[hybrid DFT (HSE06)] monoclinic Na₂Sn₃I₈ (C2/m): calculated energy band gap = 2.78 eV
[evGW0] ZnAlAsSe (R3m): calculated energy band gap = 2.82 eV
[hybrid DFT (HSE06)] wolframite-type iron tungstate: calculated energy band gap = 1.97 eV
[hybrid DFT (HSE06)] tetragonal Hg₄MnTe₄S (I4̄): calculated energy band gap = 0.71 eV
[hybrid DFT (HSE06)] orthorhombic CdInCrS₄ (Imma): calculated energy band gap = 2.40 eV
[r2SCAN+rVV10] Cu2BeSnTe4 (I-4): calculated energy band gap = 0.26 eV
[DFT (r2SCAN)] rhombohedral Fe₃O₂(O₂)₃ (R3̄m): calculated energy band gap = 0.00 eV
[hybrid DFT (HSE06)] cubic Ba₂MnTeO₆ (Fm3̄m): calculated energy band gap = 2.55 eV
[hybrid DFT (HSE06)] zircon scandium vanadate: calculated energy band gap = 4.16 eV [measured: optical gap 3.49 eV (77 K, lowest band of the luminescence excitation spectrum)]
[hybrid DFT (HSE06)] MnSnTeO6 (P321): calculated energy band gap = 2.22 eV
[rev-vdW-DF2] beta-germanium telluride: calculated energy band gap = 0.36 eV [measured: GeTe (amorphous): optical gap 0.7 eV (amorphous)]
[hybrid DFT (HSE06)] GeSiSe3 (C2/m): calculated energy band gap = 1.63 eV
[r2SCAN+rVV10] Cd4ZnSe5 (R3m): calculated energy band gap = 1.03 eV
[G0W0 with spin-orbit coupling] orthorhombic SrLaAuS₃ (Cmcm): calculated energy band gap = 2.60 eV
[hybrid DFT (HSE06)] rhombohedral CdGaSbS (R3m): calculated energy band gap = 0.87 eV
[hybrid DFT (HSE06)] monoclinic KBi(CO₃)₂ (C2/c): calculated energy band gap = 5.88 eV